Simulation summary

Formula	Space group	Case	Method	Remark	Result	experiment
CaMgF4	I41md	Al substituting for Ca, 1 in 4	MACE-MPA-0 (machine-learned potential)	-	energy of substitution 2.59 eV	-
HfZrBr₈	P2	neutral Br monovacancy (site 2 of 4), supercell size: 30 atoms	HSE06@PBE	-	calculated width of the largest electronic gap close to EF 2.453 eV; calculated ε(lowest unoccupied) − ε(highest occupied) 1.479 eV; total spin moment per cell 1 μB; largest on-site spin moment 0.388 μB	-
ScAlN₂	R3m	-	PET-OMAD-S (machine-learned potential)	-	average volume per atom 12.3 A^3/atom	-
diantimony tritelluride	R3̄m	ultrathin sheet, number of layers: 1	r2SCAN+D3(BJ)	-	electron affinity (EA) 4.09 eV	-
ScInN2	R-3m	(10-10) surface, 5.6 Å film	DFT (PBE)	-	work function Φ 4.30 eV	-
Al₅SbP₃As	P1	-	DFT (PBE)	doubtful	electron band mass 0.32 m₀	-
aluminium antimonide	-	neutral Sb on the Al site, supercell size: 32 atoms	DFT (PBEsol)	-	average nearest-neighbor outward relaxation at the defect site 0.265 Å; max. displacement of host atoms 0.265 Å	-
SrPbNb₂O₆	Fm3̄m	-	MACE-MPA-0 (machine-learned potential)	-	Debye temperature (elastic) 398.6 K	-
beta-Si3N4	P63/m	neutral Si vacancy, 42-atom cell	r2SCAN meta-GGA	-	total spin moment per cell 4 μB; largest on-site spin moment 0.679 μB	-
Cu₂ZrWO₆	R3̄	-	DFT (PBEsol)	without LO-TO splitting	highest phonon wavenumber at q = 0 (without LO–TO splitting) 802 cm⁻¹	-
PtNiTe₂ (101̄0)	P3̄m1	d_slab = 3.6 Å	MACE-MPA-0 (machine-learned potential)	-	γ_surf 0.39 J/m2	-
Ta2VB6	R-3m	Nb substituting for V, 1 in 4	DFT (PBE)	-	lattice parameter a 5.332 Å; c lattice constant 9.802 Å; mean distance between the dopant and its 12 nearest neighbours 2.441 Å; relative change in mean atomic volume 1.148 %	-
WRh₃	P6₃/mmc	-	DFT (PBE)	-	average volume per atom 14.4 A^3/atom	volume = 14.00 Å³/atom (diffraction)
carbon	-	substitutional B dopant in a sheet, site fraction 1/54	SevenNet-0 (machine-learned potential)	-	energy of substitution 0.33 eV	-
Mg₈S₆TeSe	Pm	-	DFT (PBE)	doubtful	harmonic mean of the directional hole effective masses 0.692 m₀	-
HfSiC₂	-	(112̄0)-oriented film, ~10 Å thick, indexed on the ordered crystal's axes	HSE06 hybrid DFT	-	E_vac − E_VBM 4.03 eV	-
2H-stannic sulfide	P3̄m1	-	HSE06 hybrid DFT	-	calculated electronic band gap 2.09 eV	band gap = 2.1 eV (berndtite)
C49 TiSi2	Cmcm	(100) surface, 5.3 Å film	DFT (PBEsol)	-	near-Fermi-level density of states (DOS, window half-width ≈ 0.2 eV) 0.822 states/eV per atom	-
SiC	Pm	-	PET-MAD-S 1.6 (machine-learned potential)	-	formation energy per atom 0.42 eV/atom	SiC (phase not stated): formation enthalpy = -65.3 kJ/mol (298 K)
CdCl2-type manganous chloride	-	ultrathin sheet, number of layers: 1	SevenNet-l3i5 (machine-learned potential)	not the ground state; doubtful: it includes the strain energy of another functional's geometry	formation energy per atom -1.15 eV/atom	-
AgInI₄	P2/m	ultrathin sheet, thickness of 2 layers	PBE+D3	-	cleavage energy Ecl 0.26 J/m2	-
MgZn₅O₆	P31m	-	DFT (PBE)	-	harmonic mean of the directional hole effective masses 0.590 m₀; ZnO–MgO mixing energy (P63mc endmembers as reference) -4.083 meV/atom	-
monoclinic digallium trisulfide	-	Br on the S site (site 3 of 3), site fraction 1/18	DFT (PBE)	-	lattice parameter a 11.54 Å; b 6.646 Å; c lattice constant 7.156 Å; mean distance between the dopant and its 2 nearest neighbours 2.503 Å; relative change in mean atomic volume 2.972 %	-
Sn2GeSiO8	Cmmm	neutral H interstitial, 24-atom cell	DFT (PBEsol)	-	max. displacement of host atoms 0.306 Å	-